DFT results

PBEsol run on TiHf2SiC4 (P3m1), external pressure of 2 GPa finished: calculated E_g^dir = 0.956 eV
r²SCANh run on indium monosulfide (InS) (Pnnm), -2.4% isotropic strain within the (100) plane (remark: doubtful: the result may owe much to the strain of another method's geometry) finished: calculated E_g^dir = 2.820 eV [experimental value: unstrained InS (Pnnm): smallest direct gap = 2.44 eV (single crystal, 300 K, optical measurements)]
DD-r²SCANH run on WSc5YO12 (P1), (001) plane strained biaxially by +2%, remaining dimensions unchanged finished: calculated E_g^dir = 5.459 eV
mBJ run on ordered AlP0.5Sb0.5 (R3m), [0001] axis strained by +2.25%, remaining dimensions unchanged finished: calculated E_g^dir = 1.145 eV
HSE06 run on Cd6MgSe6Te (R3m) finished: calculated E_g^dir = 1.427 eV
PBEsol run on Zn2CsBO3Cl2 (R32), -1.5% isotropic strain within the (0001) plane finished: calculated E_g^dir = 4.234 eV
DD-r²SCANH run on CdGeN2 (I-42d), +1.6% biaxial strain in the (001) plane, other dimensions held finished: calculated E_g^dir = 1.879 eV
vdW-DF-C09 run on AlB3N4 (Cm), uniaxial strain ∥ [100]: -0.8% finished: calculated E_g^dir = 2.847 eV
r²SCAN+D3(BJ) run on sulphur (S) (Cmcm) finished: calculated E_g^dir = 1.328 eV
r2SCAN run on Al3As2Sb (Imm2), +1.5% isotropic strain within the (010) plane finished: calculated E_g^dir = 1.452 eV
TM run on GaPt2Zr2Sb (I-42d), uniaxial strain ∥ [110]: +1.6% finished: calculated E_g^dir = 0.925 eV
BLYP run on WLaBaNaO6 (F-43m) finished: calculated E_g^dir = 2.669 eV
r²SCANh run on Al2B3P4Sb (R3m) finished: calculated E_g^dir = 1.802 eV
HSE12s run on monoclinic indium tantalate, (001) plane strained biaxially by +1%, remaining dimensions unchanged finished: calculated E_g^dir = 5.839 eV, energy difference ΔE with respect to the unstrained lattice = 3.299 meV atom⁻¹, half-trace of the in-plane stress tensor (compression negative) = 4.329 GPa
HSE06 run on Ca5SrSb3At3 (Cm), external pressure of 6 GPa finished: calculated E_g^dir = 1.814 eV
r²SCAN+rVV10 run on SnZn2SiO6 (R3), (11-20) plane strained biaxially by +3.6%, remaining dimensions unchanged finished: calculated E_g^dir = 2.151 eV